Calculated properties

Q: What does DFT (PBEsol) give for Ga2AlAs3 (space group Imm2)?
A: The lattice constant a is 4.028 Å, the lattice constant b is 12.07 Å, the lattice constant c is 5.681 Å, the density is 4.705 g/cm³, the mean distance to the nearest neighbour is 2.461 Å and the shortest distance from As to its first shell of neighbours is 2.458 Å.

Q: What does PET-OMat-S (machine-learned potential) give for Co3IrRu3 (space group P3m1, No. 156)?
A: The formation energy is 0.08 eV/atom.

Task: estimate the revPBE result for zinc-blende GeSi (space group F-43m, No. 216).
Answer: formation energy 0.04 eV/atom

Q: What does HSE06@PBE give for θ-aluminum(III) oxide (space group C2/m, No. 12) (ε_[010] = -1.6%, uniaxial)?
A: The calculated smallest direct gap is 7.136 eV.
Experiment gives unstrained Al2O3 (alpha (corundum), R-3c) an optical gap of 8.7 eV (optical absorption).